With HSEsol, we obtain for a neutral Ga vacancy (site 2 of 2) in Al3InGa2N6 [P1] (36-atom cell) a calculated largest eigenvalue gap in the neighborhood of the Fermi level of 1.355 eV, a calculated energy separation between the highest filled and lowest empty states of 0.365 eV, a net spin magnetisation per cell of 3 Bohr magnetons and a largest on-site spin moment of 0.520 Bohr magnetons.
Calculations on Ti substituting for In in CsRbLiInCl6 [F-43m] (1 in 4) with DFT (PBEsol) yield a calculated largest eigenvalue gap in the neighborhood of the Fermi level of 2.814 eV and a calculated energy separation between the highest filled and lowest empty states of 0.000 eV.
With DFT (PBEsol), we obtain for Cl substituting for S (next to 1 Cd and 3 Mg) in MgCdS2 [R3m] (1 in 14) a calculated largest eigenvalue gap in the neighborhood of the Fermi level of 1.661 eV and a calculated energy separation between the highest filled and lowest empty states of 0.000 eV.
With DFT (PBEsol), we obtain for a neutral tin vacancy (V_{Sn}) in cubic cesium rubidium tin bromide (CsRbSnBr₆) [F4̄3m] (36-atom supercell) a calculated largest eigenvalue gap in the neighborhood of the Fermi level of 0.391 eV and a calculated energy separation between the highest filled and lowest empty states of 0.391 eV.
Calculations on Al4Te2SeS [P3m1] with HSE06+D3(BJ) yield a calculated largest eigenvalue gap in the neighborhood of the Fermi level of 1.539 eV and a calculated energy separation between the highest filled and lowest empty states of 1.539 eV.
Calculations on monoclinic GeSiO₄ [P2₁] with HSE06@PBE yield a calculated largest eigenvalue gap in the neighborhood of the Fermi level of 6.103 eV and a calculated energy separation between the highest filled and lowest empty states of 6.103 eV.
Calculations on tetragonal barium gold oxide (BaAu₂O₄) [I4₁/a] with PBE0 yield a calculated largest eigenvalue gap in the neighborhood of the Fermi level of 3.886 eV and a calculated energy separation between the highest filled and lowest empty states of 3.886 eV.
With HSE06@PBE, we obtain for trigonal gallium aluminum nitride (GaAl₅N₆) [P3m1] a calculated largest eigenvalue gap in the neighborhood of the Fermi level of 4.158 eV and a calculated energy separation between the highest filled and lowest empty states of 4.158 eV.
Calculations on orthorhombic zirconium hafnium oxide (Zr₃HfO₈) [Pmm2] with DFT (PBE) yield a calculated largest eigenvalue gap in the neighborhood of the Fermi level of 4.147 eV and a calculated energy separation between the highest filled and lowest empty states of 4.147 eV.
Calculations on neutral copper in an interstitial position (Cuᵢ) in orthorhombic gallium aluminum arsenide (Ga₄AlAs₅) [Imm2] (30-atom supercell) with DFT (PBEsol) yield a calculated largest eigenvalue gap in the neighborhood of the Fermi level of 0.550 eV and a calculated energy separation between the highest filled and lowest empty states of 0.000 eV. When Al0.2Ga0.8As (alloy, F-43m) is measured, the band gap is 1.7 eV (film, host layers of quantum well solar cell).
With DFT (PBE), we obtain for a neutral selenium vacancy (V_{Se}) in a sheet of Al₂SeS (36-atom supercell) a calculated largest eigenvalue gap in the neighborhood of the Fermi level of 1.394 eV and a calculated energy separation between the highest filled and lowest empty states of 1.394 eV.
With rVV10, we obtain for a neutral tin-on-germanium antisite defect (Sn_{Ge}) (site 4 of 4) in monoclinic SnGe₄STe₄ [Cm] (30-atom supercell) (remark: doubtful: the k-points may have missed a band edge, or a crossing of bands) a calculated largest eigenvalue gap in the neighborhood of the Fermi level of 0.671 eV and a calculated energy separation between the highest filled and lowest empty states of 0.671 eV.
Calculations on tetragonal strontium zirconium titanium oxide (Sr₂ZrTiO₆) [I4/m] with hybrid DFT (HSE06) yield a calculated largest eigenvalue gap in the neighborhood of the Fermi level of 4.188 eV and a calculated energy separation between the highest filled and lowest empty states of 4.188 eV.
Calculations on a neutral Pb vacancy (6-fold site) in Pb3ZrTi2O9 [Pm] (30-atom cell) with DFT (PBE) yield a calculated largest eigenvalue gap in the neighborhood of the Fermi level of 1.672 eV and a calculated energy separation between the highest filled and lowest empty states of 0.732 eV.
With HSE06@PBE, we obtain for Br substituting for Cl in ZrNCl [R-3m] (1 in 8) a calculated largest eigenvalue gap in the neighborhood of the Fermi level of 2.927 eV and a calculated energy separation between the highest filled and lowest empty states of 2.927 eV. As measured, undoped ZrNCl (R-3m) has a band gap of 2.5 eV.
With DFT (LDA), we obtain for hexagonal WMoS₂Se₂ [P6̄m2] a calculated largest eigenvalue gap in the neighborhood of the Fermi level of 0.599 eV and a calculated energy separation between the highest filled and lowest empty states of 0.599 eV. In experiments on WMoS2Se2 (alloy, P63/mmc), the optical gap is 1.74 eV (nanostructure, UV-Vis absorbance).
Calculations on a neutral hafnium-on-titanium antisite defect (Hf_{Ti}) (site 2 of 2) in tetragonal hafnium zirconium titanium oxide (HfZrTi₂O₈) [I4̄m2] (36-atom supercell) with WC yield a calculated largest eigenvalue gap in the neighborhood of the Fermi level of 3.659 eV and a calculated energy separation between the highest filled and lowest empty states of 3.659 eV.
Calculations on a neutral Al vacancy (site 2 of 3) in ScAl5N6 [R3] (24-atom cell) with DFT (LDA) yield a calculated largest eigenvalue gap in the neighborhood of the Fermi level of 2.808 eV and a calculated energy separation between the highest filled and lowest empty states of 0.000 eV.
Calculations on 3R-WS₂ with PBE+D3(BJ) yield a calculated largest eigenvalue gap in the neighborhood of the Fermi level of 0.916 eV and a calculated energy separation between the highest filled and lowest empty states of 0.916 eV. In experiments on WS2 (R3m), the optical gap is 2.07 eV (3R).
Calculations on an antimony atom occupying a phosphorus lattice site (Sb_{P}) (site 2 of 2) in trigonal In₃P₂As [P3m1] (substituted fraction x = 1/8) with hybrid DFT (HSE06) yield a calculated largest eigenvalue gap in the neighborhood of the Fermi level of 0.874 eV and a calculated energy separation between the highest filled and lowest empty states of 0.874 eV.
With HSE06@PBE, we obtain for rhombohedral indium gallium zinc oxide (InGaZnO₄) [R3m] a calculated largest eigenvalue gap in the neighborhood of the Fermi level of 2.850 eV and a calculated energy separation between the highest filled and lowest empty states of 2.850 eV. Measurements on InGaZnO4 (phase not stated) find a band gap of 3.4 eV.
Calculations on a lead atom occupying a gallium lattice site (Pb_{Ga}) (site 4 of 4) in a sheet of Ga₄Se₃S (substituted fraction x = 1/16) with SCAN yield a calculated largest eigenvalue gap in the neighborhood of the Fermi level of 1.556 eV and a calculated energy separation between the highest filled and lowest empty states of 0.000 eV.
With DFT (PBEsol), we obtain for a neutral aluminum vacancy (V_{Al}) in orthorhombic aluminum phosphide (AlP) [Imm2] (biaxial ε∥ = -1% on (110), 32 atoms/cell) (remark: doubtful: the moment doesn't fit the electron count, so bands are partly filled on this k-mesh) a calculated largest eigenvalue gap in the neighborhood of the Fermi level of 0.957 eV and a calculated energy separation between the highest filled and lowest empty states of 0.000 eV. In experiments on undoped AlP (F-43m), the band gap is 2.49 eV.
Calculations on trigonal gallium aluminum arsenide (GaAl₅As₆) [P3m1] with B3LYP yield a calculated largest eigenvalue gap in the neighborhood of the Fermi level of 2.415 eV and a calculated energy separation between the highest filled and lowest empty states of 2.415 eV.
With hybrid DFT (HSE06), we obtain for a two-dimensional crystal of AsP a calculated largest eigenvalue gap in the neighborhood of the Fermi level of 1.227 eV and a calculated energy separation between the highest filled and lowest empty states of 1.227 eV.
With mBJ, we obtain for MgCdZnO3 [Cm] a calculated largest eigenvalue gap in the neighborhood of the Fermi level of 2.547 eV and a calculated energy separation between the highest filled and lowest empty states of 2.547 eV.
With DFT (r2SCAN), we obtain for a germanium atom occupying a silicon lattice site (Ge_{Si}) in willemite-II Si₃N₄ (substituted fraction x = 1/12) a calculated largest eigenvalue gap in the neighborhood of the Fermi level of 4.284 eV and a calculated energy separation between the highest filled and lowest empty states of 4.284 eV. When undoped Si3N4 (amorphous) is measured, the band gap is 5.0 eV (298 K).
With rev-vdW-DF2, we obtain for 2H-WTe₂ a calculated largest eigenvalue gap in the neighborhood of the Fermi level of 0.786 eV and a calculated energy separation between the highest filled and lowest empty states of 0.786 eV. When WTe2 (1T' monolayer, Pmn21) is measured, the band gap is 0.06 eV (monolayer, film, doped, ARPES).
With HSEsol, we obtain for N substituting for C in a sheet of C (12.5% N) (remark: doubtful) a calculated largest eigenvalue gap in the neighborhood of the Fermi level of 0.552 eV, a net spin magnetisation per cell of 0.333 Bohr magnetons and a largest on-site spin moment of 0.070 Bohr magnetons.
With r2SCAN+D4, we obtain for InGa5N6 [Pm] a calculated largest eigenvalue gap in the neighborhood of the Fermi level of 1.248 eV and a calculated energy separation between the highest filled and lowest empty states of 1.248 eV.
Calculations on monoclinic indium aluminum nitride (In₃Al₅N₈) [Pm] with HSEsol yield a calculated largest eigenvalue gap in the neighborhood of the Fermi level of 2.771 eV and a calculated energy separation between the highest filled and lowest empty states of 2.771 eV.
Calculations on a neutral oxygen self-interstitial (Oᵢ) in tetragonal GeO₂ (48-atom supercell) with PBEsol0 yield a calculated largest eigenvalue gap in the neighborhood of the Fermi level of 4.494 eV and a calculated energy separation between the highest filled and lowest empty states of 4.494 eV. When undoped GeO2 (rutile, P42/mnm) is measured, the band gap is 4.68 eV.